Calculated properties

| Compound | Symmetry | System | Method | Remark | Result | experimental value |
|---|---|---|---|---|---|---|
| BGa2InSb4 | R3m, #160 | 2 GPa | r²SCAN | - | relative volume change -3.301 % | - |
| MoS4Te2W2 | Cm, #8 | uniaxial strain ∥ [010]: -1% | r2SCAN+D3(BJ) | - | calculated E_gap 0.88 eV | - |
| La6InPb2 | P-62m | - | HSE06 | - | V/N 34.5 A^3/atom | - |
| Cd2Hg3S2Se2Te | Pm, #6 | 4.5 GPa | GGA-PBEsol | - | V/N 25.9 A^3/atom | - |
| gray As | - | - | r2SCAN+rVV10 | - | V/N 21.9 A^3/atom | volume = 21.53 Å³/atom (diffraction) |
| ClTeY | - | 2D sheet | WC | - | calculated E_gap 1.81 eV | - |
| YZnGa | Imm2 | - | PET-OMAD-S (machine-learned potential) | - | formation energy -0.62 eV atom⁻¹ | - |
| Pd2Si | P63/mmc | on the lattice of Co2Si | r²SCAN | - | ⟨dNN⟩ 2.287 Å; mean first-shell distance ⟨R⟩ for the Pd site 2.475 Å | - |
| AgMnZr2 | P4/mmm, #123 | 7.5 GPa | GGA-PBEsol | - | density of states within about 0.2 eV of the Fermi energy 0.896 states/eV per atom; average electron speed at the Fermi level 3.665 10⁵ m/s | - |
| CoS6Ti3 | R3, #146 | R3 ordered phase, 50% dissimilar pairs | GGA-PBEsol | - | formation energy -1.25 eV atom⁻¹ | - |
| BaMgAg2Al | I-4m2 | -1% uniaxial strain along [110] | GGA-PBEsol | - | V/N 24.1 A^3/atom | - |
| Nb4Ru5Ta | P2/m, #10 | 7.5 GPa | r²SCAN | - | cell length a 6.882 Å; b 3.039 Å; c lattice constant 7.395 Å; mass density 11.43 g/cm3; ⟨dNN⟩ 2.619 Å; min. Ta–1NN distance 2.612 Å | - |
| PSbZn | R3m, #160 | lattice fixed to that of HgSbP | LDA | - | density of states within about 0.2 eV of the Fermi energy 0.378 states/eV per atom; average electron speed at the Fermi level 6.704 10⁵ m/s | - |
| Pd9HfPb2 | P-3m1 | - | mBEEF | - | calculated E_gap 0.00 eV | - |
| CoNi3 | P6_3/mmc, #194 | under biaxial strain of -1.2% in the (0001) plane | GGA-PBEsol | - | cell length a 4.839 Å; c lattice constant 4.035 Å; mass density 9.538 g/cm3; ⟨dNN⟩ 2.413 Å; min. Ni–1NN distance 2.411 Å; largest Ni–ligand distance in the first coordination shell 2.457 Å | - |
| AlGa3N4 | Cm, #8 | - | LDA | - | conduction-band effective mass 0.22 m0 | - |
| Fe9Co2Pd | P4/mmm | - | r²SCAN | - | V/N 12.0 A^3/atom | - |
| CdHg3Se8Zn4 | P3m1, #156 | under biaxial strain of +0.8% in the (10-10) plane | HSE06 | - | calculated E_gap 0.64 eV | - |
| Ba3O5Ti | P-43m, #215 | - | DD-RSH-CAM | - | calculated E_gap 4.82 eV | - |
| infinite-layer YNiO2 | P4/mmm | - | r²SCAN | doubtful | net magnetization 0.23 μ_B/atom | - |
| As2P6Sc3Y5 | R-3m, #166 | - | GGA-PBEsol | - | calculated E_gap 0.00 eV | - |
| As7O12Sb | P1, #1 | - | PBEsol+D3 | doubtful | harmonic average of the effective mass of holes over crystal directions 1.967 m0 | - |
| Lu3NbO7 | Pnma, #62 | - | GGA-PBEsol | - | V/N 12.5 A^3/atom | - |
| Pd3Se7TaTe | Pm, #6 | - | HISS | - | calculated E_gap 0.00 eV | - |